First-principles data

Formula  Space group  Case  Method  Remark  Result  measured
O12ReV6  #148  -  PBE+U  -  largest single-site spin moment (m_max) 1.870 Bohr magnetons  -
KNi2O4Rb3  #38  (001) in-plane biaxial strain of +2.4%  LDA+U  -  largest single-site spin moment (m_max) 1.317 Bohr magnetons  -
Co2O8PbSb3  #40  -  PBE+U  -  largest single-site spin moment (m_max) 3.040 Bohr magnetons  -
AgCrSSe  #160  at 6 GPa  PBEsol+U  -  largest single-site spin moment (m_max) 3.099 Bohr magnetons  -
Sr4Y2Fe2O9  Fmmm  -  r2SCAN  -  largest single-site spin moment (m_max) 3.540 Bohr magnetons  -
Rb2Na3VO4  Ibam  -  PBE+U  -  largest single-site spin moment (m_max) 1.840 Bohr magnetons  -
BaMnSb2  #139  at 2 GPa  PBEsol  -  largest single-site spin moment (m_max) 3.543 Bohr magnetons  BaMnSb2 (I4/mmm): ordered moment 3.95 μB (for Mn, at 4 K, by neutron diffraction, on a single crystal)
MnSiTa  #46  -  PBE  -  largest single-site spin moment (m_max) 1.470 Bohr magnetons  -
Ca2O6SeV  #87  -  r2SCAN  -  largest single-site spin moment (m_max) 0.930 Bohr magnetons  -
MnTe (manganese telluride)  #36  -  r2SCAN  -  largest single-site spin moment (m_max) 4.264 Bohr magnetons  MnTe (NiAs type, P63/mmc): ordered moment 5 μB (for Mn)
AgAlF6Fe  #102  -  r2SCAN  -  largest single-site spin moment (m_max) 3.720 Bohr magnetons  -
MnO6Rb2Sn2  #20  -  r2SCAN  -  largest single-site spin moment (m_max) 4.460 Bohr magnetons  -
EuNbO3  Pm-3m  -  LDA  -  largest single-site spin moment (m_max) 6.739 Bohr magnetons  -
Cs5Fe2O5Rb  #8  -  PBE+U  -  largest single-site spin moment (m_max) 3.660 Bohr magnetons  -
Co11LiO17  #160  -  r2SCAN  -  largest single-site spin moment (m_max) 2.940 Bohr magnetons  -
Cl6CoCr  -  2D sheet, uniaxially strained by +2% along a shortest lattice vector  PBEsol  -  largest single-site spin moment (m_max) 2.632 Bohr magnetons; E(ε) − E(0) 1.490 meV atom⁻¹; uniaxial stress (tension positive) 0.752 N/m  -
paraelectric hexagonal yttrium manganite  #194  -  PBEsol  -  largest single-site spin moment (m_max) 3.628 Bohr magnetons  YMnO3 (hexagonal, P63cm): ordered moment 3.24 μB (for Mn, 6 K, neutron powder diffraction)
F4KNaNi  #42  (110) in-plane biaxial strain of +2%  r2SCAN  -  largest single-site spin moment (m_max) 1.706 Bohr magnetons; E(ε) − E(0) 2.510 meV atom⁻¹; direction-averaged in-plane stress σ_ip (positive for tension) 1.758 GPa  -
Ag6CrF18Ti2  #164  -  r2SCAN  -  largest single-site spin moment (m_max) 2.790 Bohr magnetons  -
AlFe3O6  #146  -  PBEsol  -  largest single-site spin moment (m_max) 3.486 Bohr magnetons  -
CrSBr (chromium sulfide bromide)  -  2D sheet, uniaxial strain of +2.4% in the sheet plane, transverse to the shortest primitive vector  PBE+U  -  largest single-site spin moment (m_max) 2.986 Bohr magnetons  -
CoLa2O5Sr  #140  -  PBE+U  -  largest single-site spin moment (m_max) 2.590 Bohr magnetons  -
CoLuMnO4  #160  (0001) in-plane biaxial strain of -1.5%  WC  -  largest single-site spin moment (m_max) 3.607 Bohr magnetons  -
cubic PbVO3  Pm-3m  -  HSE06  doubtful  largest single-site spin moment (m_max) 1.135 Bohr magnetons  -
Cr5Li4O16Ti3  #8  -  r2SCAN  -  largest single-site spin moment (m_max) 2.910 Bohr magnetons  -
Ba4FeNiO8  #7  (001) in-plane biaxial strain of +2.25%  r²SCAN+rVV10  -  largest single-site spin moment (m_max) 2.819 Bohr magnetons  -
SrMn2As2  P-3m1  -1.6% biaxial strain in the (0001) plane  BLYP  -  largest single-site spin moment (m_max) 3.830 Bohr magnetons  unstrained SrMn2As2 (trigonal CaAl2Si2-type, P-3m1): ordered moment 3.6 μB (for Mn, neutron diffraction)
AlCGdOs2  #63  -  PBE+U  -  largest single-site spin moment (m_max) 6.900 Bohr magnetons  -
Ge3V2Zr3  #193  -  PBE  -  largest single-site spin moment (m_max) 0.000 Bohr magnetons  -
CdCl2-type CoCl2  R-3m  -  PBE+U  -  largest single-site spin moment (m_max) 2.733 Bohr magnetons  ordered moment 3.1 μB (rhombohedral, for Co, neutron diffraction)
CoK2NiO3  #15  -  r2SCAN  -  largest single-site spin moment (m_max) 2.550 Bohr magnetons  -
CoF6Ti  #225  at the lattice parameters of CoZrF6  HSE06  -  largest single-site spin moment (m_max) 2.820 Bohr magnetons  -